First-principles data

* Cd4S2SeTe (Pmmm, #47): PET-OMAD-S (machine-learned potential) atomic volume 22.3 Å³/atom
* antifluorite sodium telluride: HSE06@PBE theoretical Eg (direct) 2.718 eV
* ZrSiGe2 (Amm2, #38): LDA density of states within about 0.2 eV of the Fermi energy 0.438 states/eV per atom, mean Fermi speed 4.533 10⁵ m/s
* defect chalcopyrite ZnGa2Te4 (I-4): PBEsol (remark: doubtful) static relative permittivity 13.7
* InGa3Al2N6 (P3m1), +2.25% biaxial strain in the (0001) plane: PBE+D4 mh* (harmonic average over directions) 0.704 m_e
* ScGaN2 (P3m1): r2SCAN ΔHf -1.22 eV atom⁻¹
* La3ReO8 (Cmcm, #63): PBEsol atomic volume 13.8 Å³/atom [lab value: La3ReO8 (P21/m): volume = 13.90 Å³/atom (diffraction)]
* Li2Fe3NbO8 (R-3m, #166): MACE-MPA-0 (machine-learned potential) (remark: not the ground state) elastic stiffness c44 47.55 GPa, Hill-averaged Poisson ratio 0.296, polycrystalline longitudinal elastic wave velocity vl 6.602 km/s, transverse acoustic velocity vT in polycrystalline form 3.554 km/s, Debye temperature from elastic constants 522.1 K
* L12 Cu3Ag (Pm-3m), -2% biaxial strain in the (001) plane: EAM (force field) (remark: without LO-TO splitting) top zone-centre optical mode 244 1/cm
* NbW2MoSe8 (Pmm2), -1.5% biaxial strain in the (010) plane: r2SCAN+D3(BJ) longest center-to-vertex distance in the W coordination polyhedron 2.535 Å, strain along the (010) plane normal 0.606 %
* InGaN2 (Cm, #8), -1.5% uniaxial strain along [100]: PBE mh* (harmonic average over directions) 0.135 m_e, energy difference ΔE with respect to the unstrained lattice 1.947 meV per atom, uniaxial tensile stress (negative in compression) -2.910 GPa
* zirconium titanate (P-4m2, #115), at 8 GPa: PBE atomic volume 10.4 Å³/atom
* Al3V3N8 (P-6, #174), +1.5% shear strain between [1-100] and [0001]: LDA (remark: doubtful) density of states within about 0.4 eV of the Fermi energy 0.166 states/eV per atom
* ZrNiSi2 (Pmn2_1, #31), -1.5% biaxial strain in the (010) plane, other dimensions held: PBE density of states within about 0.2 eV of the Fermi energy 0.292 states/eV per atom, energy difference ΔE with respect to the unstrained lattice 7.490 meV per atom, ⟨σ∥⟩ (tension positive) -5.758 GPa
* LaYO3 (P3m1): rSCAN ΔHf -3.80 eV atom⁻¹
* Ge5S2Se3 (C2/m): PBEsol ΔHf -0.25 eV atom⁻¹
* GeSi2O6 (C222, #21), +1.6% biaxial strain in the (010) plane: PBE+D3(BJ) theoretical bandgap energy 4.44 eV
* BiInO2Se (I4mm, #107): r2SCAN+rVV10 density of states within about 0.2 eV of the Fermi energy 0.123 states/eV per atom
* ZrPdAuIn (P4mm, #99), on the lattice of ZrNiAuIn: PBEsol theoretical bandgap energy 0.00 eV
* BaSrNBr (R3m): revTPSS ΔHf -1.33 eV atom⁻¹
* cubic perovskite calcium ruthenium trioxide, on the lattice of SrRuO3: PBEsol density of states within about 0.2 eV of the Fermi energy 0.475 states/eV per atom, degree of spin polarisation around EF 2.37 %, maximum spin magnetic moment on a single atom 0.985 μB
* BeLu2P2S (P-6m2, #187): revTPSS theoretical Eg (direct) 1.419 eV
* yttrium niobate (P-4m2, #115): LDA theoretical bandgap energy 1.59 eV [lab value: YNbO4 (C2/c): optical gap = 4.4 eV (at an unstated temperature, from Tauc plots of transmittance, on a single crystal)]
* zinc-blende beryllium sulphide, -3% uniaxial strain along [001], other dimensions held: PBE theoretical bandgap energy 2.82 eV [lab value: unstrained BeS (F-43m): band gap = 5.5 eV]